Calculated properties

compound; symmetry; system; functional; remark; result; measured
CdGa2As2; Cmmm; -; r2SCAN; doubtful; density of states N(E) averaged over approximately EF ± 0.2 eV 0.381 states/eV per atom; -
MgGeN2; P3m1; at 2 GPa; PET-OMat-S (machine-learned potential); -; lowest optical phonon frequency at Γ (imaginary shown as negative) 141.8 cm-1; -
zinc blende boron phosphide; F-43m; uniaxially strained by +1.5% along [111]; PBE; -; "strain energy 3.235 meV/atom; uniaxial stress σ (positive in tension) 5.810 GPa"; -
Fe2Co3Pt3; Fmmm; -; EAM (force field); -; lowest optical phonon frequency at Γ (imaginary shown as negative) 56.63 cm-1; -
zinc indium selenide; I-4; -; PBEsol; -; average volume per atom 26.5 Å^3/atom; volume 26.60 Å³/atom (diffraction)
Mg3Zn3SSe5; P3m1; -; PBEsol; -; average volume per atom 23.6 Å^3/atom; -
defect chalcopyrite cadmium indium selenide; -; +1.2% (100) biaxial strain; PET-OMAD-S (machine-learned potential); -; "strain energy 0.937 meV/atom; mean in-plane stress σ∥ (positive = tensile) 0.438 GPa"; -
ordered PdGe0.5Si0.5; P4mm; strained +2.25% in shear between [110] and [001]; revTPSS; -; "density of states N(E) averaged over approximately EF ± 0.2 eV 0.255 states/eV per atom; Fermi velocity averaged over the Fermi surface 7.192 10⁵ m/s"; -
SrCaSn2O6; P4/mmm; -; LDA; -; E_f -2.49 eV atom⁻¹; -
body-centered cubic strontium; -; -; r2SCAN; -; bulk elastic modulus 10 GPa; Sr (Fm-3m): bulk modulus 12 GPa
Rb2FBr; P4/mbm; +0.5% uniaxial strain along [100]; r2SCAN; -; electron effective mass 0.42 mₑ; -
tausonite (strontium titanate); -; uniaxially strained by +2% along [110]; r2SCAN+rVV10; -; electron effective mass 0.60 mₑ; SrTiO3 (Pm-3m): electron mass 1.8 mₑ (roughly, a density-of-states mass, at light doping, below 9 K, from the electronic specific heat, on Nb-doped single crystals)